Calculated properties

Calculations on CaMnGe2O7 (space group C2) with TASK yield a max. atomic spin moment m_s of 3.080 μ_B.

With PBEsol+U, we obtain for the magnesium iron tantalum oxide Mg2FeTaO6 (space group R3) (remark: not the ground state) a max. atomic spin moment m_s of 4.276 μ_B.

Calculations on Ca2FeMoO6 (space group P21/c) with HSE06 hybrid DFT (remark: doubtful) yield a max. atomic spin moment m_s of 4.115 μ_B. Experiment gives it an ordered moment of 4 μB (for Fe, neutron diffraction).

With N12-SX, we obtain for the gadolinium yttrium niobium oxide GdYNb2O8 (space group I-4m2) a max. atomic spin moment m_s of 6.834 μ_B.

Calculations on KNiCl3 (space group C2/m) with PBEsol+SOC yield a max. atomic spin moment m_s of 1.382 μ_B and a maximum magnitude of the site-projected orbital moment of 0.122 μ_B.

With r2SCAN meta-GGA, we obtain for a (001)-oriented γ-MnO2 surface (space group C2/m) (6.0 Å thick film) (remark: not the ground state) a max. atomic spin moment m_s of 2.660 μ_B.

Calculations on MnAg3Se4 (space group I-42m) with HSE06 hybrid DFT yield a max. atomic spin moment m_s of 3.879 μ_B.

Calculations on the cesium rubidium rhodium oxide Cs2Rb2RhO4 (space group Cm) with TASK yield a max. atomic spin moment m_s of 1.654 μ_B.

With r²SCAN+rVV10, we obtain for the (100) surface of KMoPO5Cl (space group P4/nmm) (9.7 Å film) a max. atomic spin moment m_s of 0.491 μ_B.

Calculations on a neutral Ni-on-Fe antisite (next to 3 Co, 4 Fe, 3 Ni and 2 Pd) in Fe6Co2PdNi3 (space group P2/m) (24-atom cell) with HSEsol yield a max. atomic spin moment m_s of 3.340 μ_B.

Calculations on the barium cobalt nickel oxide BaCo3NiO8 (space group R-3m) with EV93 yield a max. atomic spin moment m_s of 0.298 μ_B.

With DFT (PBEsol), we obtain for the (100) surface of Mg-Pt-Ni compound MgPt2Ni (space group I4/mmm) (3.9 Å thick film) a max. atomic spin moment m_s of 0.000 μ_B.

With r2SCAN meta-GGA, we obtain for the barium manganese fluoride BaMnF6 (space group R-3m) a max. atomic spin moment m_s of 2.568 μ_B and a local orbital moment on the most magnetic species of -0.018 μ_B.

Calculations on MgV2O5 (space group Cmcm) with HSE06 hybrid DFT yield a max. atomic spin moment m_s of 0.775 μ_B.

Calculations on the (110) surface of Hf-Cr-Ru-Al compound HfCrRuAl (space group F-43m) (11.0 Å thick film) with AM05 yield a max. atomic spin moment m_s of 3.092 μ_B.

With r²SCAN+rVV10, we obtain for a (010)-oriented double perovskite Sc2MnNiO6 surface (8.0 Å thick film) (remark: not the ground state) a max. atomic spin moment m_s of 2.642 μ_B.